Task: estimate the rev-vdW-DF2 result for AuIn2Sn2Sb [#160].
Answer: electronic density of states near the Fermi level (within about 0.2 eV) 0.455 states/eV per atom

Task: estimate the GGA-PBE result for ilmenite-type manganese titanate (-4.5% biaxial strain parallel to (0001), zero out-of-plane strain).
Answer: largest on-site spin moment 3.603 Bohr magnetons
When unstrained MnTiO3 (R-3) is measured, the ordered moment is 4.55 μB (for Mn, at 4.2 K, by neutron diffraction).

Q: What does GGA-PBEsol give for TiWAl10 [#149] (remark: doubtful)?
A: The enthalpy of formation is -0.2 eV per atom.

Q: What does LDA give for Al2Ga2SiO8 [C2/m] (+0.8% uniaxial strain along [100])?
A: The electron effective mass is 0.38 m₀.

Task: estimate the r²SCAN result for Tl2Pb2CuO6 [#139] (under an applied pressure of 5 GPa).
Answer: electronic density of states near the Fermi level (within about 0.4 eV) 0.104 states/eV per atom

Q: What does HSE06@PBE give for MgZnAl4S8 [#216]?
A: The calculated smallest direct gap is 3.481 eV.

Q: What does PBE+D3(BJ) give for indium monosulfide [#160]?
A: The bulk modulus B is 30 GPa.

Task: estimate the GGA-PBEsol result for CdSnSi2O6 [#15] (biaxially strained by -2.4% in the (001) plane).
Answer: calculated smallest direct gap 3.057 eV

Task: estimate the PET-OMat-S (machine-learned potential) result for Fe2OSe [#119] (remark: not the ground state).
Answer: frequency of the lowest Γ-point optical mode (negative values denote imaginary frequencies) -123.5 1/cm

Task: estimate the GGA-PBE result for AlAsO4 [P3121].
Answer: length of lattice vector a 5.137 angstrom, cell parameter along the c axis 11.48 angstrom, mass density 3.150 g/cc, mean NN distance 1.720 angstrom, minimum first-shell distance around As 1.708 angstrom and longest As–neighbour distance in the first coordination sphere 1.712 angstrom
As measured, it has a = 5.028, c = 11.228 Å (low-quartz type, single crystal, 300 K, single-crystal X-ray diffraction) and a density of 3.32 g/cm³ (alarsite).

Task: estimate the GFN1-xTB (tight binding) result for SnSi2 [#225].
Answer: energy difference ΔE with respect to the P-3m1 phase 717.6 meV/atom

Task: estimate the GGA-PBE result for Pb3Zr2TiO9 [#6] (+2% biaxial strain parallel to (001), zero out-of-plane strain).
Answer: calculated band gap E_g 2.5 eV

Task: estimate the GGA-PBEsol result for Ta5NbN6 [#146] (under an applied pressure of 6 GPa).
Answer: length of lattice vector a 5.364 angstrom, cell parameter along the c axis 18.10 angstrom, mass density 11.95 g/cc, mean NN distance 1.958 angstrom, minimum first-shell distance around N 1.956 angstrom and longest N–neighbour distance in the first coordination sphere 2.100 angstrom

Task: estimate the r2SCAN+D3(BJ) result for alpha-quartz silica (remark: doubtful: it includes the strain energy of another functional's geometry).
Answer: enthalpy of formation -3.0 eV per atom
When it is measured, the formation enthalpy is -910.6 kJ/mol (298.15 K, CODATA key value).

Task: estimate the LDA result for CoPdGeSi [#6].
Answer: mass density 8.373 g/cc, mean NN distance 2.312 angstrom, length of lattice vector a 5.364 angstrom, unit-cell edge length b 3.277 angstrom, cell parameter along the c axis 6.004 angstrom and β (conventional cell) 90.47 °

Q: What does r²SCAN give for Ca2InSbO6 [#123]?
A: The volume is 13 Å3/atom.

Task: estimate the PET-OMat-S (machine-learned potential) result for PdNi3GeSi3 [#6] (under an applied pressure of 12 GPa).
Answer: volume 12 Å3/atom

Q: What does GGA-PBEsol give for Mg2ZnCdO4 [#115] (uniaxial strain ∥ [110]: -1%)?
A: The length of lattice vector a is 3.310 angstrom, the cell parameter along the c axis is 9.373 angstrom, the mass density is 4.697 g/cc, the mean NN distance is 2.003 angstrom, the minimum first-shell distance around O is 1.975 angstrom and the longest O–neighbour distance in the first coordination sphere is 2.188 angstrom.

Task: estimate the GGA-PBE result for InAgHf2O6 [I-42m].
Answer: hole effective mass m_h* harmonically averaged over directions 2.262 m₀

Q: What does GGA-PBEsol give for molybdenum monoarsenide [#109] (biaxially strained by +0.5% in the (001) plane)?
A: The length of lattice vector a is 3.343 angstrom, the cell parameter along the c axis is 11.44 angstrom, the mass density is 8.880 g/cc, the mean NN distance is 2.542 angstrom, the minimum first-shell distance around Mo is 2.542 angstrom and the longest Mo–neighbour distance in the first coordination sphere is 2.550 angstrom.

Task: estimate the GGA-PBE result for zinc-blende AlAs [F-43m].
Answer: average electronic part of the relative permittivity 9.593, isotropically averaged refractive index n(λ → ∞) 3.097 and optical birefringence (extraordinary minus ordinary) 0.000
Experimentally, AlAs (F-43m) has an electronic permittivity of 8.5 and a refractive index of 2.95 (at 850 nm).

Q: What does PW91 give for wurtzite boron phosphide?
A: The bulk modulus B is 158 GPa.
In the lab, BP (zinc blende, F-43m) shows a bulk modulus of 173 GPa (elastic measurements).

Task: estimate the GGA-PBEsol result for titanium aluminum carbide 312 MAX phase (biaxially strained by -1.5% in the (0001) plane).
Answer: electronic density of states near the Fermi level (within about 0.4 eV) 0.333 states/eV per atom, E(ε) − E(0) 7.622 meV/atom and avg. in-plane stress (+ = tension) -6.616 GPa

Task: estimate the GGA-PBE result for monoclinic ZrO2 [P21/c] (remark: doubtful).
Answer: enthalpy of formation -3.5 eV per atom
In the lab, it shows a formation enthalpy of -3.78 eV/atom (monoclinic, 298 K).

Q: What does revPBE give for SnO2 [P42/nmc] (remark: without LO-TO splitting)?
A: The highest Γ-point phonon frequency is 680 1/cm.
Experimentally, SnO2 (rutile, P42/mnm) has a highest zone-centre phonon of 777 cm⁻¹ (single crystal, B2g mode).

Task: estimate the r²SCAN result for MgHg2O3 [#36].
Answer: calculated band gap E_g 0.0 eV

Q: What does rVV10 give for ZrMo3Te8 [#6] (uniaxial strain ∥ [001]: +1.2%)?
A: The longest Mo–neighbour distance in the first coordination sphere is 3.109 angstrom and the strain averaged over the two transverse directions is -0.273 %.

Task: estimate the GGA-PBE result for Sc2TaNbO8 [P2] (+6.75% shear strain between [010] and [100]).
Answer: E(ε) − E(0) 10.35 meV/atom and τ 4.136 GPa

Task: estimate the GGA-PBE result for Li2NbSbO6 [#148].
Answer: Debye temperature from elastic constants 661.6 K

Q: What does AM05 give for a nanosheet of Sb6STe8 (biaxially strained in plane by +0.8%)?
A: The conduction band minimum below the vacuum level is 4.4 eV.

Q: What does GGA-PBE give for magnesium titanate [#12] (biaxially strained by +1% in the (001) plane)?
A: The volume is 12 Å3/atom.
Experimentally, unstrained MgTiO3 (R-3) has a volume of 10.25 Å³/atom (diffraction).

Q: What does HSE06 give for CrMoCN [P3m1] (-1% biaxial strain in the (0001) plane)?
A: The net magnetization is 0.3 Bohr magnetons per atom.